Simulation summary

Compound & Space group & System & Theory & Remark & Result & measured \\
\hline
CaZn3O4 & Pm & - & LAK & - & computed minimum direct band gap 1.878 eV & - \\
CuAu-ordered In0.5Al0.5As & - & - & GGA-PBEsol & - & Hill-averaged shear modulus G_H 32.23 GPa; Hill-averaged Young's modulus 82.76 GPa; single-crystal elastic constant C11 114.4 GPa; single-crystal elastic constant C12 28.81 GPa; single-crystal elastic constant C13 49.33 GPa & - \\
LaFe3Si2 & P6/mmm & magnetic moments reversed on every other (0001) plane & PW91 & - & D(E) averaged from about 0.4 eV below to about 0.4 eV above E_F 0.935 states/eV per atom; maximum site-projected spin moment 1.550 μ_B & - \\
LiInO2 & R-3m & under uniaxial strain of +1.5% in the [0001] direction & LAK & - & E_strain 0.808 meV per atom; uniaxial stress σ (positive in tension) 1.774 GPa & - \\
Co & Fm-3m & - & TPSS & - & D(E) averaged from about 0.2 eV below to about 0.2 eV above E_F 1.102 states/eV per atom; mean Fermi speed 3.949 10⁵ m/s; spin polarization ratio near the Fermi energy -73.17 %; maximum site-projected spin moment 1.673 μ_B & Co (cubic close-packed (fcc), nanocrystalline, Fm-3m): ordered moment 1.8 μB (film, 21.6 nm, for Co, 300 K, SQUID magnetometry) \\
ordered Cd0.8Mg0.2Te & Imm2 & - & GGA-PBE & - & atomic volume 36 Å3/atom & - \\
NbMoS4 & P-6m2 & - & rVV10 & - & K_0 56 GPa & - \\
2H-WSe2 & - & (0001) in-plane biaxial strain of -2.25% & PET-MAD-S 1.6+D3(BJ) (machine-learned potential) & - & E_strain 15.12 meV per atom; half-trace of the in-plane stress tensor (compression negative) -5.282 GPa & - \\
ordered Hf0.25Zr0.5Ti0.25O2 & I-42m & (110) in-plane biaxial strain of -2% & GGA-PBE & - & computed electronic band gap 3.4 eV & - \\
ordered Sn0.5Ge0.25Si0.25 & P-4m2 & at p = 1.5 GPa & GGA-PBEsol & without LO-TO splitting & maximum zone-center phonon frequency (no LO-TO splitting) 345 cm⁻¹ & - \\
2H-CuInO2 & P63/mmc & - & LDA & - & atomic volume 13 Å3/atom & CuInO2 (R-3m): volume 13.60 Å³/atom (diffraction) \\
InAuO & P-42m & - & GGA-PBEsol & - & lowest optical phonon frequency at Γ (imaginary shown as negative) -61.91 cm⁻¹ & - \\